Simulation summary

InLa3N6Sc2 [P3m1, #156]; DFT-PBE; electron effective mass m*: 0.57 m_e
HgPbS3Zn [P3m1, #156]; DFT-PBEsol (remark: doubtful); electron effective mass m*: 0.16 m_e
BrCl2Cs3IK [P4/mmm, #123]; GLLB-SC; electron effective mass m*: 0.44 m_e
Pb2SnTiO6 [P4mm]; DFT-PBEsol; electron effective mass m*: 0.48 m_e
BiBr4Li, 2D sheet, under an in-plane biaxial strain of -0.5%; DFT-PBEsol; electron effective mass m*: 0.37 m_e
WS3 [P4/ncc]; revTPSS; electron effective mass m*: 0.67 m_e
zinc blende cadmium sulphide [F-43m, #216], under 4 GPa pressure; DFT-PBEsol; electron effective mass m*: 0.12 m_e; vs expt.: CdS (hexagonal, P63mc) at ambient pressure: electron mass 0.21 m_e
CuPt-ordered AsGa2P, +0.75% isotropic strain within the (0001) plane; DFT-PBE; electron effective mass m*: 0.05 m_e
CdMg6S8Zn [Cmmm, #65]; DFT-r2SCAN; electron effective mass m*: 0.34 m_e
AlAs3GaIn [Cm, #8], -0.5% uniaxial deformation along [001]; PBEsol+D3; electron effective mass m*: 0.05 m_e
Cd4HgMg3Se8 [Pm, #6], +1% isotropic strain within the (010) plane; revPBE+D3; electron effective mass m*: 0.12 m_e
CaO6Sn2Sr [P4/mmm, #123]; LAK; electron effective mass m*: 0.25 m_e
Ca2O3Zn [Immm, #71]; DFT-PBEsol; electron effective mass m*: 0.34 m_e
CaF2I2Mn [R-3m, #166]; DFT-PBE (remark: doubtful); electron effective mass m*: 2.73 m_e
O8SnTi3 [P3m1, #156]; DFT (LDA); electron effective mass m*: 1.29 m_e
Cd3Se4Zn [Cm, #8], -1% isotropic strain within the (010) plane; GLLB-SC; electron effective mass m*: 0.11 m_e
HfSnO4 [P4/nbm]; DFT-r2SCAN; electron effective mass m*: 0.43 m_e
In2N4ScY [Fmmm, #69]; DFT (LDA); electron effective mass m*: 0.19 m_e
Ag4Cl5Na [C2/m, #12], in the NaAg4Br5 lattice; GFN1-xTB (tight binding); electron effective mass m*: 2.97 m_e
AlGaInP3 [Imm2, #44], +3% isotropic strain within the (001) plane; DFT-r2SCAN; electron effective mass m*: 0.23 m_e
ZrSi2O6 [C2]; DFT-PBE; electron effective mass m*: 0.74 m_e
HgS4Zn3 [P3m1, #156], +1.5% isotropic strain within the (0001) plane; PW91; electron effective mass m*: 0.12 m_e
cubic F6InKRb2, +3.6% isotropic strain within the (001) plane; DFT-PBE; electron effective mass m*: 0.57 m_e
InGaZnO4 [R3m], +0.5% uniaxial strain along [11-20]; DFT-PBE; electron effective mass m*: 0.18 m_e; vs expt.: unstrained InGaZnO4 (R-3m): electron mass 0.2 m_e (Seebeck coefficient against carrier density)
GeSSe3Sn, 2D sheet; DFT-PBEsol (remark: doubtful: the gap is so narrow that the bands may be inverted); electron effective mass m*: 0.37 m_e
Ge2N2O [Cmc21, #36], -3% isotropic strain within the (010) plane; revPBE+D3(BJ); electron effective mass m*: 0.34 m_e
NbSe4Tl3 [I-43m, #217]; WC (remark: doubtful); electron effective mass m*: 1.25 m_e
AgAu3O2 [R-3m, #166], -0.75% isotropic strain within the (0001) plane; DFT-PBEsol; electron effective mass m*: 0.74 m_e
cubic sodium tantalum oxide [Pm-3m, #221], under 8 GPa pressure; DFT-PBE (remark: doubtful); electron effective mass m*: 0.40 m_e
rutile stannic oxide [P42/mnm, #136], under 4 GPa pressure; DFT-PBE (remark: doubtful: the gap is so narrow that the bands may be inverted); electron effective mass m*: 0.13 m_e; vs expt.: SnO2 (P42/mnm) at ambient pressure: electron mass 0.3 m_e (density-of-states)
SSeZr, 2D sheet, under an in-plane biaxial strain of -1.6%; GFN1-xTB (tight binding) (remark: doubtful); electron effective mass m*: 0.99 m_e
wurtzite GaN [P63mc], -2% biaxial strain in the (0001) plane; AM05; electron effective mass m*: 0.17 m_e; vs expt.: unstrained GaN (P63mc): electron mass 0.2 m_e